DFT results

1. Rb2O2 (Immm), gap: G0W0, wavelength: 589, thickness: 500: r2SCAN+rVV10 with independent particles and G0W0's gap, at 589 nm refractive index at 589 nm (for photon energies below the direct gap) 1.59, birefringence Δn at 589 nm for a photon energy below the direct gap 0.117
2. Mo<sub>2</sub>FeRbO<sub>8</sub> (P-3m1): r2SCAN+U V/N 17.6 Å³ per atom
3. Ni<sub>3</sub>Ta<sub>4</sub>Ti<sub>2</sub> (I4/mcm): r²SCAN formation energy per atom -0.25 eV atom⁻¹
4. UMgRa<sub>2</sub>O<sub>6</sub> (Fm-3m): r²SCAN calculated density 8.76 g/cm3, formation energy with respect to competing phases -25 meV per atom, energy of cohesion 5.96 eV atom⁻¹
5. Nb<sub>11</sub>Zr<sub>5</sub>N<sub>4</sub> (P4mm): r²SCAN V/N 16.0 Å³ per atom
6. Sn<sub>2</sub>IF<sub>3</sub> (Pmmn): HSE06+D3 V/N 22.3 Å³ per atom [experiment: Sn2IF3 (Cmcm): volume = 22.97 Å³/atom (diffraction)]
7. TaAcRa<sub>2</sub>O<sub>6</sub> (P1): r2SCANh magnetic moment per atom 0.00 μB/atom
8. AgNaCl<sub>3</sub> (Cc): HSEsol calculated electronic band gap 0.91 eV
9. La5Au6In7 (Amm2): r²SCAN B<sub>0</sub> 77 GPa
10. rutile FeO<sub>2</sub>: r²SCAN calculated electronic band gap 0.95 eV
11. TiNF (I4<sub>1</sub>md): HSE calculated lowest direct bandgap 3.41 eV, calculated density 3.62 g/cm3
12. ilmenite-type ZnGeO3 (R-3): r²SCAN formation energy per atom -1.76 eV atom⁻¹
13. Ni<sub>4</sub>Hf<sub>3</sub>Si<sub>4</sub> (Immm): GGA-PBE shear modulus of elasticity 110 GPa, E-modulus 273 GPa
14. Cu<sub>2</sub>TlBr<sub>3</sub> (Cmcm): HSEsol calculated lowest direct bandgap 3.23 eV, calculated band gap with SOC 2.85 eV, calculated density 5.98 g/cm3, formation energy with respect to competing phases 12 meV per atom
15. Cu<sub>4</sub>Mg<sub>4</sub>Sm<sub>3</sub>La<sub>13</sub> (R3m): GGA-PBEsol V/N 29.3 Å³ per atom
16. Li4VO4F (Cc): r²SCAN V/N 10.4 Å³ per atom
17. FeCo<sub>3</sub>Cs<sub>3</sub>O<sub>8</sub> (P-4): PBE+U V/N 19.6 Å³ per atom
18. NaCdPb (Pnma): r²SCAN formation energy per atom -0.17 eV atom⁻¹
19. NaBe2(BO3)F2 (C2): r²SCAN calculated density 2.51 g/cm3, formation energy with respect to competing phases 24 meV per atom, energy of cohesion 5.77 eV atom⁻¹
20. LiBC<sub>2</sub>N<sub>4</sub> (I-42d): r2SCAN+rVV10 V/N 10.4 Å³ per atom
21. half-Heusler LiAlSn (F-43m): GGA-PBE calculated electronic band gap 0.14 eV
22. WNbKO<sub>6</sub> (P3): r²SCAN electronic dielectric permittivity ε<sub>el</sub> (r2SCAN meta-GGA) 3.55
23. PaBiBa<sub>2</sub>O<sub>6</sub> (R-3): HSE calculated lowest direct bandgap 4.13 eV
24. Cu<sub>3</sub>BiS<sub>3</sub> (R-3): r²SCAN V/N 18.6 Å³ per atom [experiment: Cu3BiS3 (P212121): volume = 19.26 Å³/atom (diffraction)]
25. manganese iron gallium sulfide MnFeGaS4 (I-4): HSE formation energy per atom -0.83 eV atom⁻¹
26. MnCoLiO<sub>4</sub> (Imma): PBE+U formation energy per atom -1.78 eV atom⁻¹
27. Na2CuFe3O8 (P1): r²SCAN magnetic moment per atom 0.00 μB/atom
28. GaAgSiTe<sub>4</sub> (Pc): r²SCAN magnetic moment per atom 0.00 μB/atom
29. Li2ZnGeO4 (Pc): r²SCAN V/N 10.8 Å³ per atom
30. SnGa<sub>2</sub>Ni<sub>2</sub> (P3m1): GGA-PBE V/N 15.7 Å³ per atom
31. Zr<sub>3</sub>Hf<sub>2</sub>Mg<sub>2</sub>O<sub>12</sub> (P1): GGA-PBE formation energy per atom -3.25 eV atom⁻¹
32. UOs2 (P63/mmc): r²SCAN largest local moment 1.81 μB, magnetization 0.38 T, Fermi-level spin polarization magnitude 12 %, magnetic energy difference ΔE = E<sub>other</sub> − E<sub>FM</sub> (lowest-energy other order) 31 meV per magnetic atom